Computed values

1. MgZn<sub>2</sub>O<sub>3</sub> [Cc, No. 9]: r²SCAN constant-volume specific heat (Cv, 298 K) 0.569 J/(g K)
2. TmRuSi [Pnma]: r²SCAN (remark: without LO-TO splitting) maximum zone-center phonon frequency (no LO-TO splitting) 359 1/cm
3. RuS2 [Pnnm], at 300 K: r²SCAN phonon thermal conductivity along the a axis 28 W/(m K), lattice thermal conductivity along [010] 32 W/(m K), κ<sub>L</sub> along c 41 W/(m K) [experiment: RuS2 (Pa-3): thermal conductivity = 20 W/(m K) (polycrystal, 300 K)]
4. dittmarite-type KMgPO<sub>4</sub>·H<sub>2</sub>O: r²SCAN optical permittivity ε<sub>opt</sub> 2.43, real part of the refractive index 1.56, birefringence Δn 0.030, sub-bandgap reflectance 0.048, α<sub>el</sub> 8.41 Å³ per formula unit, maximum polar-mode LO frequency ω<sub>LO</sub> 3601 1/cm
5. Zr4N3 [C2/m]: r²SCAN vibrational free energy F<sub>vib</sub> at T = 50 K 59 meV atom⁻¹, vibrational free energy F<sub>vib</sub> at T = 100 K 57 meV atom⁻¹, vibrational free energy F<sub>vib</sub> at T = 200 K 48 meV atom⁻¹, vibrational free energy F<sub>vib</sub> at T = 298 K 31 meV atom⁻¹, vibrational free energy F<sub>vib</sub> at T = 600 K -59 meV atom⁻¹, vibrational free energy F<sub>vib</sub> at T = 1000 K -236 meV atom⁻¹
6. MgTa<sub>2</sub>O<sub>6</sub> [Pbcn, No. 60], calculated at 600 K: r²SCAN median mean free path of heat-carrying phonons 21 nm, median phonon group velocity (heat-carrying modes) 2.7 km/s, τ<sub>median</sub> of heat-conducting phonons 7.0 ps
7. TaPtAl [F-43m, No. 216], valence-band holes: r²SCAN + SOC (remark: The undoped crystal's own electrons and holes change the coefficient by 10 μV/K or more up to 10¹⁸ per cm³ at 600 K and up to 10¹⁹ at 900 K, and the second set's often at heavier doping and lower temperature too. Those values hang on the gap, and on giving electrons and holes the same relaxation time. HSE06 gives these bands a gap of 1.12 eV) maximum power factor per unit relaxation time (PF/τ) at 300 K 25 ×10¹⁰ W/(m K² s), maximum power factor per unit relaxation time (PF/τ) at 600 K 54 ×10¹⁰ W/(m K² s), maximum power factor per unit relaxation time (PF/τ) at 900 K 83 ×10¹⁰ W/(m K² s)
8. Na<sub>2</sub>SrP<sub>4</sub>O<sub>12</sub> [P4/nbm, No. 125], electron carriers: r²SCAN + SOC maximum power factor per unit relaxation time (PF/τ) at 300 K 3.0 ×10¹⁰ W/(m K² s), maximum power factor per unit relaxation time (PF/τ) at 600 K 8.3 ×10¹⁰ W/(m K² s), maximum power factor per unit relaxation time (PF/τ) at 900 K 16 ×10¹⁰ W/(m K² s)
9. chalcopyrite MgSnAs2 [I-42d]: HSE06 + SOC undoped a-axis Seebeck coefficient at 900 K -477 uV/K, intrinsic c-axis thermopower at 900 K -458 uV/K
10. BaAl<sub>2</sub>Se<sub>4</sub> [Cccm, No. 66]: r²SCAN+rVV10 and r²SCAN Fröhlich coupling constant α for electrons 1.53, electron-polaron binding energy E<sub>b</sub> 40 meV, electron polaron mass 0.71 m_0, mean energy of the longitudinal polar phonons 25 meV
11. Al1 Li1 Se2 [Pna21]: r²SCAN mean on-site force constant Φ<sub>ii</sub> of Li 41 N/m, mean on-site force constant Φ<sub>ii</sub> of Al 176 N/m, mean on-site force constant Φ<sub>ii</sub> of Se 127 N/m
12. La<sub>2</sub>Cu<sub>2</sub>O<sub>2</sub>SeS [P4mm, No. 99]: r²SCAN (remark: without LO-TO splitting) maximum zone-center phonon frequency (no LO-TO splitting) 456 1/cm
13. chalcopyrite AgGaSe2 [I-42d], electrons: r²SCAN + SOC maximum power factor per unit relaxation time (PF/τ) at 300 K 1.2 ×10¹⁰ W/(m K² s), maximum power factor per unit relaxation time (PF/τ) at 600 K 3.3 ×10¹⁰ W/(m K² s), maximum power factor per unit relaxation time (PF/τ) at 900 K 6.0 ×10¹⁰ W/(m K² s)
14. CuInS<sub>2</sub> [R3m, No. 160]: r²SCAN (remark: has imaginary modes; without LO-TO splitting) maximum zone-center phonon frequency (no LO-TO splitting) 331 1/cm [experiment: CuInS2 (I-42d): highest zone-centre phonon = 328 cm⁻¹ (infrared spectroscopy)]
15. IOF<sub>3</sub> [P2<sub>1</sub>2<sub>1</sub>2<sub>1</sub>, No. 19]: r²SCAN and r²SCAN+rVV10 (remark: signs depend on the cell's orientation) electro-optical coefficient r63 -2.26 pm/V, electro-optical coefficient r52 -2.02 pm/V, electro-optical coefficient r41 -1.99 pm/V
16. Th<sub>2</sub>Re<sub>2</sub>Si<sub>2</sub>C [C2/m, No. 12], valence-band holes: r²SCAN + SOC (remark: The undoped crystal's own electrons and holes change the coefficient by 10 μV/K or more up to 10²¹ per cm³ at 300 K, up to 10²¹ at 600 K and up to 10²¹ at 900 K, and the second set's often at heavier doping and lower temperature too. Those values, of which some even have their sign reversed, hang on the overlap, and on giving electrons and holes the same relaxation time. r2SCAN can close a real gap. HSE06 gives these bands no gap) S (900 K, doping 1e+18 cm⁻³) -7 uV/K, S (900 K, doping 1e+19 cm⁻³) -6 uV/K, S (900 K, doping 1e+20 cm⁻³) -4 uV/K, S (900 K, doping 1e+21 cm⁻³) 21 uV/K
17. Ag<sub>2</sub>TiSnS<sub>4</sub> [Pmn2<sub>1</sub>, No. 31]: r²SCAN constant-volume specific heat (Cv, 298 K) 0.362 J/(g K)
18. Zn<sub>2</sub>InGaO<sub>5</sub> [P6<sub>3</sub>/mmc, No. 194]: r²SCAN mean on-site force constant Φ<sub>ii</sub> of Zn 170 N/m, mean on-site force constant Φ<sub>ii</sub> of In 267 N/m, mean on-site force constant Φ<sub>ii</sub> of Ga 316 N/m, mean on-site force constant Φ<sub>ii</sub> of O 207 N/m
19. NiAl<sub>2</sub>Cl<sub>8</sub> [C2/c, No. 15], calculated at 300 K: r²SCAN+U+rVV10 frequency below which phonons contribute 50% of κ<sub>L</sub> 32 1/cm, frequency below which phonons contribute 90% of κ<sub>L</sub> 137 1/cm
20. NaNbSe<sub>2</sub> [P6<sub>3</sub>/mmc, No. 194], electron carriers: HSE06 + SOC S (900 K, doping 1e+18 cm⁻³) -544 uV/K, S (900 K, doping 1e+19 cm⁻³) -528 uV/K, S (900 K, doping 1e+20 cm⁻³) -334 uV/K, S (900 K, doping 1e+21 cm⁻³) -148 uV/K
21. BiNiO(AsO<sub>4</sub>) [P-1, No. 2]: r²SCAN+U average vibrational frequency of the bismuth atoms 110 1/cm, average vibrational frequency of the nickel atoms 216 1/cm, average vibrational frequency of the arsenic atoms 329 1/cm, average vibrational frequency of the oxygen atoms 449 1/cm
22. SrCaYRuO6 [Pc]: r²SCAN highest lattice vibrational frequency 747 1/cm, highest zone-center longitudinal optical phonon frequency 747 1/cm, DOS-weighted average phonon frequency ω<sub>av</sub> 317 1/cm, Debye temperature from the mean phonon frequency 608 K, maximum phonon gap 110 1/cm, zero-point energy 58.9 meV atom⁻¹
23. Sb<sub>2</sub>S<sub>3</sub> [C2/m, No. 12]: HSE06 + SOC 900 K conductivity-to-relaxation-time ratio (undoped) 0.00034 ×10¹⁸ per Ω m s
24. AgBO2 [Cc]: r²SCAN largest longitudinal piezoelectric stress constant 0.32 C m⁻², highest electromechanical coupling constant K² (thickness mode) 1.0 %, maximum effective transverse piezoelectric coefficient e<sub>31</sub>,f 0.34 C m⁻², highest piezoelectric harvester figure of merit 2.2 GPa